Calculated properties

MnFe5Ni2 (P4_2/mmc) / r2SCAN / electronic density of states near the Fermi level (within about 0.4 eV) 0.790 states/eV per atom / degree of spin polarisation around EF -64.18 % / largest local spin magnetic moment μ_spin 3.259 μB / energy per atom referenced to the I4/mmm atomic arrangement -15.76 meV per atom
NbIrSi (Imma) / r2SCAN / atomic volume 15 Å^3/atom; vs observed: NbIrSi (Pnma): volume = 14.76 Å³/atom (diffraction)
Pb2HgO2Cl2 (C2/m), +2.4% biaxial strain in the (010) plane / HSE06 / theoretical band gap 3.3 eV
MoPt2Al4 (R-3m) / PBEsol / elastic stiffness constant C33 271.9 GPa / elastic stiffness constant C44 67.44 GPa / frequency of the highest optical mode at Γ in the computed cell 369.5 cm⁻¹ / ν_VRH 0.309 / polycrystalline longitudinal sound velocity 5.419 km/s / speed of sound (shear waves, polycrystal) 2.849 km/s
SrS3 (Aea2), -1.2% biaxial strain in the (001) plane / HSE06 (remark: doubtful: two programs disagree under PBEsol) / electron effective mass m* 0.78 m_e
YLuO3 (Pnma), -1.5% biaxial strain in the (100) plane / r2SCAN / atomic volume 13 Å^3/atom
FeV2TeO5 (Cm) / rVV10 / net spin moment 0.4 μB per atom
Ba5Sr3Ca2Zn2 (Imm2) / rev-vdW-DF2 / electronic density of states near the Fermi level (within about 0.4 eV) 1.214 states/eV per atom
Mn2Co2PdPt5Ni6 (Fmm2) / r2SCAN / atomic volume 13 Å^3/atom
C4H10 (P2_1/c) / rVV10 (remark: doubtful) / directionally averaged hole effective mass (harmonic mean) 3.534 m_e
ordered Ti0.125Zr0.875 (Immm) / r2SCAN / atomic volume 22 Å^3/atom
vacancy-ordered double perovskite Rb2SeBr6, at 2 GPa / r2SCAN / atomic volume 30 Å^3/atom
PdNi3Ge2 (P3m1) / PET-OMat-S (machine-learned potential) / Hill shear modulus 29.46 GPa / Young's modulus (Voigt–Reuss–Hill average) 82.95 GPa / elastic stiffness constant C11 231.0 GPa / elastic stiffness constant C12 183.1 GPa / elastic stiffness constant C13 117.7 GPa / elastic stiffness constant C33 145.8 GPa
TiMnIr (Imma), on the lattice of ZrMnIr / PBEsol+DMFT / largest lasting magnetic moment of any d shell in the paramagnetic regime 2.209 μB / maximum instantaneous local moment of a d shell 2.848 μB
HfIrPd (Cmcm) / HSE06 / lowest ω_opt(Γ) (< 0 if imaginary) 28.08 cm⁻¹
Cu4Hg2SiGeS4Se4 (P1), at 4 GPa / HSE06 / theoretical lowest direct bandgap 1.219 eV
Ta4Al2CN (P-3m1) / r2SCAN / atomic volume 14 Å^3/atom
Al2ZrO5 (Cmcm) / LDA / formation energy per atom -3.5 eV per atom
Xe (P6_3/mmc), at 2 GPa / DD-RSH-CAM / theoretical band gap 9.6 eV; vs observed: Xe (Fm-3m) at ambient pressure: band gap = 9.33 eV (limit of the j=3/2 exciton series)
TiSn3S8 (R-3m), -2% biaxial strain in the (11-20) plane / PBEsol / strain-induced change in total energy 5.626 meV per atom / mean in-plane stress σ∥ (positive = tensile) -1.873 GPa
IrCu3Al4 (Cmmm) / LDA / electronic density of states near the Fermi level (within about 0.2 eV) 0.231 states/eV per atom
Ca2Co3Cd (R-3m), spins parallel / HSE06 / theoretical band gap 0.0 eV
H3S2 (P1) / HSE06+D3(BJ) / theoretical lowest direct bandgap 5.154 eV
Mg7SnO8 (R-3m) / LDA (remark: doubtful: it includes the strain energy of another functional's geometry) / formation energy per atom -2.9 eV per atom